Computed values

Crystal, Space group, System, Theory, Remark, Highest phonon wavenumber at q = 0 (without LO–TO splitting) [cm^-1], expt.
ordered AlAs₀.₅Sb₀.₅, "Pmm2, no. 25", -, PBEsol, without LO-TO splitting, 293, -
zincblende InSb, "F4̄3m, no. 216", "ε_[001] = +2%, uniaxial", revTPSS, without LO-TO splitting, 170, "unstrained InSb (zincblende, F-43m): highest zone-centre phonon 179.6 cm⁻¹ (300 K, polarized micro-Raman)"
AlN, -, sheet, PBEsol, without LO-TO splitting, 871, -
TiFe, Pm-3m, -, LDA, without LO-TO splitting, 250, -